Calculated properties

vdW-DF2 run on CaPtAs (Pmc21), (110) surface, 3.9 Å film finished: calculated minimum direct band gap = 0.638 eV
HISS run on strontium disulfide (C2/c), phosphorus replacing sulfur, 1 in 16 (remark: doubtful) finished: calculated largest energy gap near the Fermi level = 1.511 eV [measured: SrS2 (C2/c): band gap = 2.47 eV (nanostructure, diffuse reflectance)]
DFT-LDA run on Pb4CdS5 (I4), silver replacing cadmium, 1 in 4 finished: calculated largest energy gap near the Fermi level = 0.675 eV, calculated energy separation between the highest filled and lowest empty states = 0.000 eV
PET-OMat-S (machine-learned potential) run on SrAg2GaSi (I4mm) finished: incompressibility = 59 GPa
GGA-PBEsol run on L12 TiCo3, lithium replacing cobalt, 1 in 24 finished: DOS near EF (about ±0.4 eV) = 1.162 states/eV per atom, electron spin polarization in an energy window around EF = -46.23 %, net spin magnetic moment per cell = 17.79 μ_B, maximum local spin moment = 1.040 μ_B
GGA-PBEsol run on paramontroseite vanadium(IV) oxide, hafnium replacing vanadium, 1 in 8 finished: DOS near EF (about ±0.4 eV) = 0.515 states/eV per atom, electron spin polarization in an energy window around EF = 91.56 %, net spin magnetic moment per cell = 7 μ_B, maximum local spin moment = 0.896 μ_B
GGA-PBEsol run on CsNaZnS2, (001)-oriented film, about 8 Å thick (on the ordered crystal's own axes), with O for the outermost S finished: ionization energy = 3.7 eV
r²SCAN run on In3Se2 (100) (Fdd2), 6.1 Å film finished: vacuum work function = 4.7 eV